DFT results

When Mg8Ni3Mn2O13 in Cm is calculated with r²SCAN+U, the cell volume per atom is 10 Å³/atom.

When the TlCuO (110) surface in I-4m2 is calculated with r²SCAN+U, the ionization potential is 4.4 eV.

When IrBe2 in I4/mmm is calculated with rev-vdW-DF2, the calculated electronic band gap is 0.0 eV.

We ran Ziman's formula (on r²SCAN's electron-phonon coupling, with PBEsol's spin-orbit correction) on TaMo2 in I4/mmm (spin-orbit: if heavy) and found that its d ln ρe-ph/dT at T = 300 K (r2SCAN, SOC-corrected where applicable) is 0.378 % per K.

We ran LDA on Ba2TlBi2 in Immm and found that its spin-fluctuation repulsion μs is 1.29.

When YPtAsO6 in P312 is calculated with r2SCAN, the net magnetization is 0.0 Bohr magnetons per atom.

We ran r2SCAN on the Pd5InAs (100) surface in P4/mmm and found that its surface energy σ is 1.4 J/m^2.

As measured, As2Se3 (C2/m) has a volume of 23.13 Å³/atom (diffraction). When As2Se3 in C2/m is calculated with r²SCAN+rVV10, the cell volume per atom is 24 Å³/atom.

When CeHfTaO6 in P312 (temperature: 300) is calculated with r2SCAN (remark: without scattering by spins), the r2SCAN-BTE phonon thermal conductivity at 300 K, maximised over all directions is 6.20 W/m·K, the isotropic average of the lattice thermal conductivity tensor at 300 K without isotopic disorder (phonon Boltzmann equation, r2SCAN meta-GGA) is 5.68 W/m·K, the κL along a at 300 K (BTE, r2SCAN) is 6.20 W/m·K, the b-axis lattice thermal conductivity at 300 K from the Boltzmann transport equation with r2SCAN is 6.20 W/m·K and the lattice thermal conductivity along the c axis at 300 K (BTE, r2SCAN) is 4.62 W/m·K.

We ran r2SCAN on the AgScSe2 (100) surface in I41/amd and found that its surface energy σ is 0.4 J/m^2.

We ran r²SCAN+rVV10 on In3As2P in Cmc21 and found that its density is 5.35 g/cm³, its formation energy ΔEcp relative to the most competing phases is 8 meV per atom and its cohesive energy is 3.28 eV atom⁻¹.

When Mg2Re4Si5 in Ibam is calculated with r2SCAN, the net magnetization is 0.0 Bohr magnetons per atom.